Calculated properties

We ran DFT-PBEsol on Al2Ge2La in No. 164 (ε_biax = -0.75% in the (0001) plane) and found that its atomic volume is 21.8 Å^3/atom. As measured, unstrained Al2Ge2La (P-3m1) has a volume of 22.43 Å³/atom (diffraction).